| formula | symmetry | case | theory | result | lab value |
|---|---|---|---|---|---|
| Mo₂W₂S₄Se₃Te | Pm | superlattice period 2 + 2 | r²SCAN+D3(BJ) | mass per unit volume 7.368 g/cc; avg. NN distance rNN 2.461 Å; a 5.632 Å; lattice constant b 3.260 Å; lattice parameter c 25.83 Å; β angle of the conventional unit cell 90.39 degrees | - |
| AgAu | P3m1 | 4 + 4 superlattice | PBEsol | mass per unit volume 15.05 g/cc; avg. NN distance rNN 2.864 Å; a 2.870 Å; lattice parameter c 18.85 Å; mean Ag–neighbor distance (12 nearest neighbors) 2.867 Å; mean Au–neighbor distance (12 nearest neighbors) 2.885 Å | - |
| Sr₂TiSnO₆ | R3̄m | superlattice period 2 + 2 | PBE | mass per unit volume 5.580 g/cc; avg. NN distance rNN 2.153 Å; a 5.686 Å; lattice parameter c 27.92 Å; mean Ti–neighbor distance (6 nearest neighbors) 1.975 Å; mean Sn–neighbor distance (6 nearest neighbors) 2.049 Å | - |
| In2AlGaO6 | R3 | 1 + 1 superlattice | PBE | mass per unit volume 6.353 g/cc; avg. NN distance rNN 1.976 Å; a 5.265 Å; lattice parameter c 13.80 Å; mean Al–neighbor distance (6 nearest neighbors) 1.964 Å; mean Ga–neighbor distance (6 nearest neighbors) 2.053 Å | - |
| AlGaN₂ | Pmc2₁ | superlattice period 3 + 3 | PBE | mass per unit volume 4.620 g/cc; avg. NN distance rNN 1.922 Å; a 9.528 Å; lattice constant b 5.494 Å; lattice parameter c 5.139 Å; mean Ga–neighbor distance (4 nearest neighbors) 1.964 Å | - |
| In2Ga2P2SbAs | P3m1 | 1 + 1 superlattice | PBEsol | mass per unit volume 5.131 g/cc; avg. NN distance rNN 2.493 Å; a 4.129 Å; lattice parameter c 13.76 Å; mean As–neighbor distance (4 nearest neighbors) 2.496 Å; mean Sb–neighbor distance (4 nearest neighbors) 2.731 Å | - |
| Ga₄SbPAs₂ | Pc | superlattice period 2 + 2 | PBEsol | mass per unit volume 5.178 g/cc; avg. NN distance rNN 2.424 Å; a 6.982 Å; lattice constant b 8.102 Å; lattice parameter c 6.982 Å; β angle of the conventional unit cell 109.2 degrees | - |
| PdBrCl | R3m | superlattice period 1 + 1 | rev-vdW-DF2 | mass per unit volume 5.485 g/cc; avg. NN distance rNN 2.572 Å; a 3.736 Å; lattice parameter c 16.66 Å; mean Br–neighbor distance (3 nearest neighbors) 2.633 Å; mean Cl–neighbor distance (3 nearest neighbors) 2.541 Å | - |
| cubic lanthanum gallium oxide | - | - | PBEsol | mass per unit volume 7.364 g/cc; avg. NN distance rNN 2.094 Å; a 3.868 Å; mean Ga–neighbor distance (6 nearest neighbors) 1.934 Å | LaGaO3 (perovskite, Pnma): density 7.208 g/cm³ (from unit-cell volume) |
| GdScO₃ (gadolinium scandium oxide) | P3̄m1 | superlattice period 2 + 2 | PBE | mass per unit volume 6.487 g/cc; avg. NN distance rNN 2.228 Å; a 3.587 Å; lattice parameter c 11.50 Å; mean Gd–neighbor distance (7 nearest neighbors) 2.383 Å; mean Sc–neighbor distance (7 nearest neighbors) 2.279 Å | GdScO3 (perovskite, Pnma): density 6.638 g/cm³ (from unit-cell volume) |
| ScAlIn₂N₄ | P2/m | superlattice period 1 + 1 | PBE | mass per unit volume 6.434 g/cc; avg. NN distance rNN 2.205 Å; a 5.525 Å; lattice constant b 3.202 Å; lattice parameter c 5.532 Å; β angle of the conventional unit cell 109.4 degrees | - |
| orthorhombic silicon(IV) sulfide | - | - | PBE+D3(BJ) | mass per unit volume 2.156 g/cc; avg. NN distance rNN 2.140 Å; a 5.392 Å; lattice constant b 9.543 Å; lattice parameter c 5.520 Å; mean S–neighbor distance (2 nearest neighbors) 2.140 Å | density 2.02 g/cm³ (orthorhombic), a = 5.564 Å (structure determination, on the paper's own axes) |
| AuAgInSn | Pmm2 | superlattice period 1 + 1 | PBEsol | mass per unit volume 10.13 g/cc; avg. NN distance rNN 2.810 Å; a 4.215 Å; lattice constant b 5.594 Å; lattice parameter c 7.483 Å; mean Sn–neighbor distance (6 nearest neighbors) 2.835 Å | - |
| PbSnSeTe | R3m | - | PBE | mass per unit volume 7.005 g/cc; avg. NN distance rNN 3.099 Å; a 4.464 Å; lattice parameter c 21.95 Å; mean Se–neighbor distance (6 nearest neighbors) 3.091 Å | - |
| PdPtAu₂ | P6̄m2 | superlattice period 3 + 3 | LDA | mass per unit volume 18.50 g/cc; avg. NN distance rNN 2.773 Å; a 2.773 Å; lattice parameter c 28.12 Å; mean Pt–neighbor distance (12 nearest neighbors) 2.818 Å; mean Pd–neighbor distance (12 nearest neighbors) 2.793 Å | - |
| La2ScAlO6 | P4/mmm | 2 + 2 superlattice | r2SCAN | mass per unit volume 6.125 g/cc; avg. NN distance rNN 2.091 Å; a 3.945 Å; lattice parameter c 15.53 Å; mean Al–neighbor distance (6 nearest neighbors) 1.923 Å; mean Sc–neighbor distance (6 nearest neighbors) 2.001 Å | - |
| Mn₂NiCuBiSb | P4̄m2 | superlattice period 2 + 2 | PBEsol | mass per unit volume 8.685 g/cc; avg. NN distance rNN 2.570 Å; a 4.232 Å; lattice parameter c 12.02 Å; mean Sb–neighbor distance (10 nearest neighbors) 2.813 Å; mean Bi–neighbor distance (10 nearest neighbors) 2.859 Å | - |
| Mn6ZnHgCN | P4mm | 1 + 1 superlattice | PBE | mass per unit volume 8.411 g/cc; avg. NN distance rNN 2.112 Å; a 3.987 Å; lattice parameter c 7.719 Å; mean Zn–neighbor distance (12 nearest neighbors) 2.708 Å; mean Hg–neighbor distance (12 nearest neighbors) 2.875 Å | - |
| MgSeO | R3m | - | PBEsol | mass per unit volume 4.080 g/cc; avg. NN distance rNN 2.120 Å; a 3.209 Å; lattice parameter c 16.33 Å; average distance from Se to the nearest atom 2.569 Å | - |
| MoWS₃Se | P3m1 | superlattice period 1 + 1 | PBE+D3(BJ) | mass per unit volume 7.030 g/cc; avg. NN distance rNN 2.426 Å; a 3.182 Å; lattice parameter c 12.25 Å; mean Mo–neighbor distance (6 nearest neighbors) 2.406 Å; mean W–neighbor distance (6 nearest neighbors) 2.466 Å | - |
| Al₃PSb₂ | Imm2 | - | PBEsol | mass per unit volume 3.797 g/cc; avg. NN distance rNN 2.473 Å; a 4.189 Å; lattice constant b 12.56 Å; lattice parameter c 5.909 Å; mean Sb–neighbor distance (4 nearest neighbors) 2.648 Å | - |
| TiGe | F-43m | - | PBE | mass per unit volume 4.005 g/cc; avg. NN distance rNN 2.532 Å; a 5.846 Å; mean Ti–neighbor distance (4 nearest neighbors) 2.532 Å | TiGe (orthorhombic, Pmm2): density 5.86 g/cm³ |
| gamma titanium monoaluminide | - | superlattice period 1 + 1 | PBEsol | mass per unit volume 3.942 g/cc; avg. NN distance rNN 2.797 Å; a 2.797 Å; lattice parameter c 4.031 Å; mean Al–neighbor distance (12 nearest neighbors) 2.815 Å; mean Ti–neighbor distance (12 nearest neighbors) 2.815 Å | TiAl (tetragonal P4/mmm): a = 2.831, c = 4.067 Å (phase in multiphase Ta-doped Ti-Al alloy, XRD Rietveld refinement); TiAl (γ, L1_0, P4/mmm): density 3.837 g/cm³ |
| BaSrPt₂Al₂ | Pmm2 | superlattice period 1 + 1 | PBEsol | mass per unit volume 7.259 g/cc; avg. NN distance rNN 2.783 Å; a 4.273 Å; lattice constant b 4.828 Å; lattice parameter c 7.418 Å; mean Ba–neighbor distance (12 nearest neighbors) 3.463 Å | - |
| Hf₃Ta₃Ti₂ | Pmmm | superlattice period 1 + 1 | PBE | mass per unit volume 12.56 g/cc; avg. NN distance rNN 2.874 Å; a 3.461 Å; lattice constant b 4.793 Å; lattice parameter c 9.357 Å; mean Ta–neighbor distance (8 nearest neighbors) 2.929 Å | - |
| AlInGa₂Sb₄ | P3m1 | superlattice period 2 + 2 | PBEsol | mass per unit volume 5.273 g/cc; avg. NN distance rNN 2.677 Å; a 4.391 Å; lattice parameter c 28.98 Å; mean In–neighbor distance (4 nearest neighbors) 2.773 Å; mean Al–neighbor distance (4 nearest neighbors) 2.682 Å | - |
| GeSnSSe | P4/mmm | - | LDA | mass per unit volume 5.654 g/cc; avg. NN distance rNN 2.787 Å; a 3.991 Å; lattice parameter c 5.575 Å; mean Ge–neighbor distance (6 nearest neighbors) 2.811 Å | - |
| MoB₄ (molybdenum tetraboride) | Immm | - | PBEsol | mass per unit volume 5.517 g/cc; avg. NN distance rNN 1.859 Å; a 2.941 Å; lattice constant b 4.950 Å; lattice parameter c 5.756 Å; mean Mo–neighbor distance (12 nearest neighbors) 2.270 Å | MoB4 (hexagonal): density 6.18 g/cm³ (theoretical density) |
| Cd3ZnTe2Se2 | Pm | - | PBEsol | mass per unit volume 5.773 g/cc; avg. NN distance rNN 2.586 Å; a 7.121 Å; lattice constant b 4.351 Å; lattice parameter c 7.574 Å; β angle of the conventional unit cell 90.07 degrees | - |
| In₂AlGaN₄ | Pm | superlattice period 2 + 2 | PBEsol | mass per unit volume 6.093 g/cc; avg. NN distance rNN 1.976 Å; a 5.803 Å; lattice constant b 3.317 Å; lattice parameter c 10.83 Å; β angle of the conventional unit cell 90.00 degrees | - |
| Co₃Ni₃N₂ | P321 | superlattice period 1 + 1 | PBEsol | mass per unit volume 8.479 g/cc; avg. NN distance rNN 1.847 Å; a 4.479 Å; lattice parameter c 4.293 Å; mean Ni–neighbor distance (2 nearest neighbors) 1.879 Å; mean Co–neighbor distance (2 nearest neighbors) 1.827 Å | - |
| HfSeS | P3m1 | superlattice period 1 + 1 | PBE+D3(BJ) | mass per unit volume 7.009 g/cc; avg. NN distance rNN 2.583 Å; a 3.660 Å; lattice parameter c 5.913 Å; mean Se–neighbor distance (3 nearest neighbors) 2.671 Å; mean S–neighbor distance (3 nearest neighbors) 2.540 Å | - |